DFT results

Fe₄Co₃ in R3, No. 146 | r²SCAN | electronic density of states near the Fermi level (within about 0.2 eV): 0.868 states/eV per atom | near-E_F spin polarization: -70.43 % | maximum site-projected spin moment: 2.828 μ_B
lithium scandate (LiScO₂) in P4₁2₁2, No. 92 | GGA-PBEsol | volume per atom: 12.7 Å3/atom
TaWO₅ in Amm2, No. 38 | GGA-PBEsol | formation energy from the elements: -2.47 eV/atom
SnGeSi₂O₈ in Pmmm, No. 47 | GGA-PBEsol | largest Si–ligand distance in the first coordination shell: 1.939 angstrom
HgSn₃ in P6₃/mmc, No. 194 | r²SCAN (remark: doubtful: the k-mesh, or the interpolation on it, may be too coarse) | electronic density of states near the Fermi level (within about 0.2 eV): 0.435 states/eV per atom
cadmium gallate spinel | DFT-LDA (remark: doubtful: it includes the strain energy of another functional's geometry) | formation energy from the elements: -1.88 eV/atom; vs lab value: formation enthalpy -324.1 kcal/mol (298 K)
CdZn₂In₂O₆ in R3m, No. 160 | rSCAN | electron band mass: 0.17 m0
ZrNiGe₂Si₂ in F222, No. 22 | GGA-PBEsol | electronic density of states near the Fermi level (within about 0.2 eV): 0.575 states/eV per atom
BeH2 in P3121 | GGA-PBE | formation energy from the elements: -0.03 eV/atom; vs lab value: BeH2 (phase not stated): formation enthalpy -4.6 kcal/mol, or -0.0665 eV/atom (298.15 K)
GaAlSeS in P3m1 | PBE+D3(BJ) | bulk modulus B_0: 33 GPa
Zn2Ga3AlO8 in R-3m | HSE06@PBE | computed band gap: 4.63 eV
beta-potassium carbonate | GGA-PBEsol | relative energy vs. the P63/mmc polymorph: -8.70 meV atom⁻¹
GeSnSSe in R3m, No. 160 | GGA-PBE | computed band gap: 0.17 eV
MnFeCo₃Ni₃ in P4̄m2, No. 115, biaxial ε_∥ = -3%, (001) plane | r²SCAN | lattice parameter a: 3.401 angstrom | c-axis length: 7.530 angstrom | crystallographic density D_x: 8.839 g/cm3 | ⟨d_NN⟩: 2.405 angstrom | min. Co–1NN distance: 2.405 angstrom | largest Co–ligand distance in the first coordination shell: 2.561 angstrom
Mg₂TiGeO₆ in R3, No. 146 | GGA-PBEsol | computed lowest direct band-gap energy E_dir: 3.333 eV
Ga₃PAsSb in Cm, No. 8 | GGA-PBEsol | directional harmonic mean hole mass ⟨1/m_h*⟩⁻¹: 0.074 m0 | polycrystalline shear modulus in the Voigt-Reuss-Hill approximation: 41.08 GPa | Young's modulus (Voigt–Reuss–Hill average): 102.2 GPa | Poisson's ratio ν_H in the Hill approximation: 0.244 | empirical-model Hv: 6.203 GPa
InGaN2 in P3m1, +1% uniaxial strain along [0001] | GW (G₀W₀@PBE) | computed lowest direct band-gap energy E_dir: 0.706 eV; vs lab value: In0.5Ga0.5N (alloy, wurtzite, P63mc): band gap 1.75 eV (film, 295 K, optical absorption)
Sn2HfSiO8 in C2 | MACE-MPA-0+D3(BJ) (machine-learned potential) | bulk modulus B_0: 13 GPa
Al₃Pt in Pm3̄m, No. 221 | GGA-PBEsol | electronic density of states near the Fermi level (within about 0.2 eV): 0.436 states/eV per atom | mean Fermi speed: 6.773 10⁵ m/s
Pb₄HgS₅ in I4̄m2, No. 119 | PBE0 | computed band gap: 2.21 eV
CoNiO₄, nanosheet | r²SCAN | maximum site-projected spin moment: 0.876 μ_B
In3Ga2Al3P8 in Cm | PBE0@PBE | computed band gap: 2.73 eV
TaNbN₂ in P3m1, No. 156 | PET-OMAD-S (machine-learned potential) | bulk modulus B_0: 251 GPa
LuScO3 in P3m1 | DFT-LDA | directional harmonic mean hole mass ⟨1/m_h*⟩⁻¹: 0.766 m0
Ba₂ScTaO₆ in Pmm2, No. 25 | B3LYP | computed lowest direct band-gap energy E_dir: 3.151 eV; vs lab value: Ba2ScTaO6 (Fm-3m): band gap 4.66 eV (powder, diffuse reflectance)
TiMo₃Te₈ in P6̄m2, No. 187 | rVV10 | electronic density of states near the Fermi level (within about 0.4 eV): 0.292 states/eV per atom | polycrystalline shear modulus in the Voigt-Reuss-Hill approximation: 20.89 GPa | Young's modulus (Voigt–Reuss–Hill average): 52.85 GPa | elastic modulus C11: 94.03 GPa | elastic modulus C12: 32.79 GPa | elastic modulus C13: 16.82 GPa
LaLuAl₂O₆ in P4/mmm, No. 123 | GGA-PBE | lattice parameter a: 5.304 angstrom | c-axis length: 3.733 angstrom | crystallographic density D_x: 7.336 g/cm3 | ⟨d_NN⟩: 2.023 angstrom
YAuOS in P3m1, No. 156 | SevenNet-l3i5 (machine-learned potential) (remark: without LO-TO splitting) | highest phonon wavenumber at q = 0 (without LO–TO splitting): 472 cm-1
titanium disulfide (TiS₂), nanosheet, lattice parameters set to SnS₂ values | GGA-PBEsol | IP: 6.33 eV
Ge₁₁Sn in P3m1, No. 156 | SevenNet-0 (machine-learned potential) | polycrystalline shear modulus in the Voigt-Reuss-Hill approximation: 11.66 GPa | Young's modulus (Voigt–Reuss–Hill average): 32.00 GPa | elastic modulus C11: 54.85 GPa | elastic modulus C12: 30.59 GPa | elastic modulus C13: 33.64 GPa | elastic modulus C33: 74.72 GPa
W₃MoTe₈ in Pmm2, No. 25, biaxial ε_∥ = +3%, (010) plane | rev-vdW-DF2 | computed lowest direct band-gap energy E_dir: 0.760 eV
Hf₂ZrTiO₈ in P4̄2m, No. 111, -2% strain applied along the [110] axis | MACE-MPA-0 (machine-learned potential) | strain energy per atom: -0.156 meV atom⁻¹ | uniaxial tensile stress (negative in compression): 0.169 GPa